Computed values

| compound | space group | system | functional | remark | result | experimental value |
|---|---|---|---|---|---|---|
| orthorhombic Cu₆STe₅ | Pmm2 | (001) biaxial strain, ε∥ = +1.5%, ε⊥ = 0 | PBE+D3(BJ) | - | mean nearest-neighbor separation 2.521 angstrom; shortest center-to-vertex distance in the Cu coordination polyhedron 2.278 angstrom; d_max from Cu to its first coordination shell 2.703 angstrom | - |
| CsCdF3 | Pm-3m | on the lattice of CsPbF3 | LDA | - | lowest zone-center optical phonon frequency (negative if imaginary) 25.32 cm-1 | - |
| BiAs₅Se₂Te₇ | - | nanosheet | PBEsol | doubtful: two programs disagree under PBEsol | hole eff. mass (directional harmonic avg.) 0.820 mₑ | - |
| hexagonal TiNiSi | P6̄2m | using the TiNiGa cell parameters | r2SCAN | - | DOS within ~0.2 eV of EF 0.877 states/eV per atom | - |
| Co4Mn3Al | Im-3m | - | r2SCAN | - | mean atomic volume 11.4 Å³ per atom | - |
| orthorhombic Au₂PbPSb | Amm2 | +4.5% biaxial strain parallel to (001) | PBE | - | d_max from Sb to its first coordination shell 2.673 angstrom; out-of-plane strain ε⊥ for the (001) orientation -3.337 % | - |
| cubic TiNi₄Al | F4̄3m | - | CHGNet 0.3.0 (machine-learned potential) | - | mean atomic volume 12.2 Å³ per atom | - |
| orthorhombic WNbSi₂ | Immm | - | PBEsol | - | polycrystalline shear wave velocity 2.898 km s⁻¹; Debye temperature from elastic wave velocities 393.9 K | - |
| tetragonal Pd₅CaSe | P4/mmm | - | PBEsol | - | mean atomic volume 16.6 Å³ per atom | - |
| CuAu-type InGaP₂ | - | using the InAlP₂ cell parameters | PBEsol+D3(BJ) | - | electron effective mass m* 0.07 mₑ | InGaP2 (alloy, F-43m): electron mass = 0.092 m_e (film, optically detected cyclotron resonance) |
| cubic In₄SbAs₃ | P4̄3m | (001) biaxial strain, ε∥ = +3%, ε⊥ = 0 | PBEsol | - | mean nearest-neighbor separation 2.718 angstrom; shortest center-to-vertex distance in the As coordination polyhedron 2.703 angstrom; d_max from As to its first coordination shell 2.706 angstrom | - |
| trigonal Te | P3₁21 | uniaxial strain ∥ [112̄0]: +1.5% | MACE-MPA-0+D3(BJ) (machine-learned potential) | doubtful: it relaxed to a cell whose proportions differ from the given one's by over 8% | mean atomic volume 30.9 Å³ per atom | unstrained Te (P3121): volume = 33.99 Å³/atom (diffraction) |
| GeSi2O6 | C2 | -3% uniaxial strain along [100] | PBE | - | d_max from O to its first coordination shell 1.769 angstrom; ⟨ε⊥⟩ 0.552 % | - |
| orthorhombic HgAsNI₂ | Amm2 | - | PBE0@PBE | - | computed band gap 2.67 eV | - |
| tetragonal Cs₂K₃LiO₂Te | P4̄m2 | - | HSE06@PBE | - | computed band gap 1.98 eV | - |
| tetragonal PbTiO3 | P4mm | +0.8% biaxial strain in the (001) plane | PBEsol | - | out-of-plane strain ε⊥ for the (001) orientation -1.996 % | - |
| tetragonal GaAl₂N₃ | I4̄m2 | - | PBEsol | - | low-frequency dielectric constant 9.0 | - |
| AgCu4As3S4 | Pm | -0.75% biaxial strain in the (001) plane | PET-MAD-S 1.6 (machine-learned potential) | - | mean atomic volume 19.3 Å³ per atom | - |
| SrPd2Ga2 | I4/mmm | - | PBE | without LO-TO splitting | highest phonon wavenumber at q = 0 (without LO–TO splitting) 194 cm-1 | - |
| As | - | nanosheet, in-plane εxx = εyy = +2% | LDA | doubtful | vacuum work function 4.31 eV | - |
| LiNbO3-type LiTaO₃ | - | - | PBE | - | mass density 7.226 g/cm^3; mean nearest-neighbor separation 1.956 angstrom; length of lattice vector a 5.193 angstrom; unit-cell edge length c 13.93 angstrom; shortest Ta–X distance (X any atom) 1.929 angstrom | density = 7450 kg/m³ (single crystal, trigonal 3m), a = 5.143 Å (298 K) |
| fcc Ir | Fm-3m | - | PBE | - | elastic tensor component C44 259.6 GPa; Voigt-Reuss-Hill Poisson ratio ν_VRH 0.237; isotropic aggregate VP 5.413 km s⁻¹; polycrystalline shear wave velocity 3.179 km s⁻¹; Debye temperature from elastic wave velocities 430.6 K | C44 = 256 GPa (single crystal, 300 K), Poisson's ratio = 0.26, longitudinal speed of sound = 5380 m/s (fcc, 293 K), transverse speed of sound = 3050 m/s (fcc), Debye temperature = 425 K (fcc, 0 K) |
| hexagonal GeSiC₂ | P6̄m2 | uniaxial strain ∥ [0001]: +1% | r²SCAN+D3(BJ) | - | hole eff. mass (directional harmonic avg.) 0.543 mₑ | - |
| trigonal NbTi₂Mo₃N₆ | P3m1 | - | PBE | - | length of lattice vector a 2.999 angstrom; unit-cell edge length c 15.48 angstrom; mass density 7.716 g/cm^3; mean nearest-neighbor separation 2.137 angstrom; shortest center-to-vertex distance in the Ti coordination polyhedron 2.077 angstrom; d_max from Ti to its first coordination shell 2.124 angstrom | - |